Computed values

Formula, Space group, Case, Functional, Result, experimental value
B2 TaRu, Pm-3m, -, PBEsol, a-axis length 3.140 Å; density 15.13 g/cm3; average distance from each atom to its closest neighbor 2.719 Å, "a = 3.187 Å (diffraction); TaRu (L1_0, P4/mmm): density = 14.83 g/cm³"
Sb2Te3, R-3m, at 6 GPa, PBE+D3(BJ), a-axis length 4.088 Å; c-axis lattice parameter 29.06 Å; density 7.421 g/cm3; average distance from each atom to its closest neighbor 2.962 Å; shortest Te nearest-neighbour distance 2.939 Å; maximum first-shell Te–neighbour separation r_max 3.054 Å, "Sb2Te3 (Bi2Te3-type rhombohedral, R-3m) at ambient pressure: a = 4.267, c = 30.451 Å (300 K, hexagonal setting, neutron powder diffraction); Sb2Te3 (trigonal, R-3m) at ambient pressure: density = 6.47 g/cm³"
Mn3Ni9Ga4, P4/mmm, +0.8% biaxial strain in the (001) plane, PBE, a-axis length 5.414 Å; c-axis lattice parameter 6.607 Å; density 8.334 g/cm3; average distance from each atom to its closest neighbor 2.516 Å; shortest Ga nearest-neighbour distance 2.515 Å; maximum first-shell Ga–neighbour separation r_max 2.707 Å, -
ordered Mg₀.₅Zn₀.₅O, Cm, +1% biaxial strain in the (010) plane, PBEsol, a-axis length 11.88 Å; cell length b 3.235 Å; c-axis lattice parameter 7.698 Å; density 4.220 g/cm3; average distance from each atom to its closest neighbor 1.975 Å; shortest Zn nearest-neighbour distance 1.973 Å, -
Ni₆ScC₂Te₂, Pm, -, PBEsol, "a-axis length 6.442 Å; cell length b 3.600 Å; c-axis lattice parameter 7.035 Å; density 7.143 g/cm3; average distance from each atom to its closest neighbor 2.019 Å; ∠(a, c) of the conventional cell 105.4 deg", -
SrH4O3, Pmc21, +0.8% biaxial strain in the (100) plane, PBE+D3(BJ), a-axis length 3.657 Å; cell length b 6.180 Å; c-axis lattice parameter 6.682 Å; density 3.071 g/cm3; average distance from each atom to its closest neighbor 1.196 Å; shortest H nearest-neighbour distance 0.975 Å, -
TaHf₃Si₈, C222, -, r²SCAN, a-axis length 8.510 Å; cell length b 8.788 Å; c-axis lattice parameter 4.983 Å; density 8.387 g/cm3; average distance from each atom to its closest neighbor 2.591 Å, -
VTaO4, Cmmm, at 5 GPa, PBEsol, a-axis length 6.514 Å; cell length b 6.603 Å; c-axis lattice parameter 2.977 Å; density 7.676 g/cm3; average distance from each atom to its closest neighbor 1.971 Å; shortest Ta nearest-neighbour distance 1.973 Å, -
Cd₄S₂TeSe, Pm, Pm order with 46% unlike pairs, r²SCAN, a-axis length 6.076 Å; cell length b 4.326 Å; c-axis lattice parameter 8.674 Å; density 5.246 g/cm3; average distance from each atom to its closest neighbor 2.599 Å, -
MnI₂, C2/m, -1.6% uniaxial strain along [010], rev-vdW-DF2, a-axis length 7.145 Å; cell length b 4.019 Å; c-axis lattice parameter 6.766 Å; density 5.277 g/cm3; average distance from each atom to its closest neighbor 2.863 Å; shortest Mn nearest-neighbour distance 2.863 Å, unstrained MnI2 (P-3m1): density = 5 g/cm³ (given as specific gravity)
ordered GaAs₀.₆Sb₀.₄, R3m, -1% biaxial strain in the (0001) plane, PBE, a-axis length 4.162 Å; c-axis lattice parameter 51.70 Å; density 5.248 g/cm3; average distance from each atom to its closest neighbor 2.520 Å; shortest As nearest-neighbour distance 2.482 Å; maximum first-shell As–neighbour separation r_max 2.531 Å, -
ordered Hf₀.₅Ti₀.₅Si, Cmmm, -, PBE, a-axis length 3.781 Å; cell length b 4.533 Å; c-axis lattice parameter 7.589 Å; density 7.214 g/cm3; average distance from each atom to its closest neighbor 2.645 Å, -